Simulation summary

According to GGA-PBEsol, NaLiCu₂Se₂ (space group P4mm) has a mean atomic volume of 17 Å3/atom. In experiments on NiAl (Pm-3m), the volume is 11.96 Å³/atom (diffraction). At the SCAN level, B2 nickel monoaluminide (space group Pm3̄m) shows a mean atomic volume of 12 Å3/atom.